We ran HSE06 on RbAg2CuS2 (space group I4/mmm) (on the lattice of RbNa2CuS2) and found that its calculated bandgap energy is 1.22 eV.
We ran HSE06 on Sc3In2GaN6 (space group P3m1, trigonal) (strained +3.38% in shear between [1-100] and [0001]) and found that its calculated bandgap energy is 2.28 eV.
When Pt2Cu2Al (space group I4/mmm, tetragonal) is calculated with PBEsol, the lowest zone-center optical phonon frequency (negative if imaginary) is 77.55 cm⁻¹.
When MnOsSi4 (space group P4/mmm) is calculated with r²SCAN, the lattice constant a is 2.836 Å, the unit-cell edge length c is 10.24 Å, the mass density is 7.207 g/cc and the average distance from each atom to its closest neighbor is 2.373 Å.
When LaAsS2 (space group Cm, monoclinic) is calculated with r²SCAN, the average volume per atom is 31.0 Å³ per atom.
When hexagonal titanium diboride is calculated with PBEsol, the phonon-limited basal-plane resistivity at room temperature is 5.953 micro-ohm cm, the ρ_ph(300 K) along c is 7.496 micro-ohm cm, the electron-phonon coupling constant λ is 0.116 and the conduction-electron mean free path at room temperature is 40.65 nm. In experiments on it, the resistivity is 7 μΩ cm and the resistivity is 6.5 μΩ cm (single crystal, along c, 293 K).
We ran PBEsol on Au3Ga2 (space group P-3m1, trigonal) (remark: doubtful) and found that its average distance from each atom to its closest neighbor is 2.620 Å.
When Mg2SeTe (space group R-3m) is calculated with WC, the average volume per atom is 23.5 Å³ per atom.
When r-boron nitride (space group R3m, rhombohedral) ([11-20] axis strained uniaxially by -3%) is calculated with HSE06, the calculated bandgap energy is 5.29 eV. Experimentally, unstrained BN (3-layer polytype, R3m) has an optical gap of 5.95 eV (8 K, micro-photoluminescence).
When Ca2AuAg (space group P4/mmm, tetragonal) is calculated with PBEsol, the bulk resistivity × MFP, directional mean is 9.434 10⁻¹⁶ Ω m², the in-plane ρλ product is 9.423 10⁻¹⁶ Ω m², the c-axis resistivity–mean free path product is 9.455 10⁻¹⁶ Ω m², the Poisson's ratio from the Hill-averaged bulk and shear moduli is 0.314, the isotropic aggregate V_P is 3.385 km s⁻¹ and the transverse acoustic velocity v_T in polycrystalline form is 1.762 km s⁻¹.
When Li3Al (space group Fm-3m) is calculated with r²SCAN (remark: without LO-TO splitting), the maximum zone-center phonon frequency (no LO-TO splitting) is 385 cm⁻¹.
We ran PBEsol on Ta6O (space group C2/m, monoclinic) (5 GPa) and found that its electronic DOS in a window of about ±0.2 eV centered on the Fermi energy is 0.512 states/eV per atom.
When InTaO4 (indium orthotantalate) (space group C2/m, monoclinic) ([010] axis strained uniaxially by +0.75%) is calculated with r²SCAN, the lattice constant a is 13.20 Å, the b-axis length is 3.918 Å, the unit-cell edge length c is 6.941 Å, the mass density is 6.973 g/cc, the average distance from each atom to its closest neighbor is 1.948 Å and the d_min(Ta–first shell) is 1.813 Å.
We ran r²SCAN on Zr2AuB2 (space group Cmmm, orthorhombic) and found that its calculated bandgap energy is 0.00 eV.
We ran B1WC on MgZn2O3 (space group I4/mmm, tetragonal) (+1.6% biaxial strain in (001), no Poisson relaxation) and found that its calculated bandgap energy is 2.90 eV. In experiments on MgZn2O3 (alloy, P63mc), the band gap is 3.99 eV (film, optical transmission).
We ran r2SCANh on HfO2 (hafnium(IV) oxide) (space group C2/m, monoclinic) (cell parameters taken from TiO2) and found that its calculated minimum direct band gap is 6.220 eV. In the lab, unstrained HfO2 (monoclinic, P21/c) shows a smallest direct gap of 5.61 eV (powder, 300 K, diffuse reflectance).
When K2CsI2Br (space group Immm, orthorhombic) is calculated with r²SCAN, the lowest zone-center optical phonon frequency (negative if imaginary) is 38.28 cm⁻¹, the average high-frequency dielectric constant is 2.638 and the mean long-wavelength refractive index is 1.624.
We ran BEEF-vdW on CaCo2Si2 (space group I4/mmm, tetragonal) (+2.4% biaxial strain in (001), no Poisson relaxation) and found that its electronic DOS in a window of about ±0.2 eV centered on the Fermi energy is 0.564 states/eV per atom, its total energy per atom referenced to zero strain is 14.67 meV per atom and its average of the two in-plane principal stresses (tension taken as positive) is 6.087 GPa.
When BaLaCu2Bi2 (space group P-3m1) is calculated with PBEsol, the lowest zone-center optical phonon frequency (negative if imaginary) is 59.13 cm⁻¹.
We ran AM05 on In2B2AsBi3 (space group C2, monoclinic) (remark: doubtful: it includes the strain energy of another functional's geometry) and found that its formation energy is 0.41 eV per atom.
We ran MGGAC on Cd2Zn4S2TeSe3 (space group C2) and found that its calculated minimum direct band gap is 2.083 eV.
When Al4SeS5 (space group P1) is calculated with PBEsol (remark: doubtful), the m_e* is 0.27 m_0.
We ran HSE06 on ordered Sr2Sb0.5As0.5 (space group P4/mmm, tetragonal) (remark: without LO-TO splitting) and found that its maximum zone-center phonon frequency (no LO-TO splitting) is 142 cm⁻¹.
We ran vdW-DF2 on Hf2NbTe2 (space group I4/mmm, tetragonal) and found that its lowest zone-center optical phonon frequency (negative if imaginary) is 41.44 cm⁻¹.
We ran HSE12 on Ca2Sn3Al (space group Cm, monoclinic) and found that its electronic DOS in a window of about ±0.2 eV centered on the Fermi energy is 0.367 states/eV per atom.
When ZnGeN2 (zinc germanium dinitride) (space group R3m, rhombohedral) is calculated with PBEsol, the G_Hill is 79.45 GPa, the Hill Young's modulus E_H is 205.0 GPa, the elastic constant C11 is 289.6 GPa, the elastic constant C12 is 116.4 GPa, the elastic constant C13 is 84.26 GPa and the elastic constant C33 is 317.3 GPa.
We ran PBEsol on Al2BiSbTe4 (space group P2/m, monoclinic) and found that its formation energy is -0.12 eV per atom.
We ran EAM (force field) on Ta4Pd (space group I4/mmm, tetragonal) and found that its lowest zone-center optical phonon frequency (negative if imaginary) is 81.86 cm⁻¹.
We ran r²SCAN on KRuO3 (space group P4/mmm, tetragonal) and found that its average volume per atom is 11.6 Å³ per atom.
We ran r2SCAN+SOC on SrZnSi (space group P6_3/mmc, hexagonal) and found that its electronic DOS in a window of about ±0.2 eV centered on the Fermi energy is 0.179 states/eV per atom.
When In3BP2As2 (space group Amm2, orthorhombic) is calculated with LDA (remark: doubtful: it includes the strain energy of another functional's geometry), the formation energy is 0.06 eV per atom.
When ScAgS2 (space group C2) is calculated with mBJ, the calculated bandgap energy is 1.59 eV.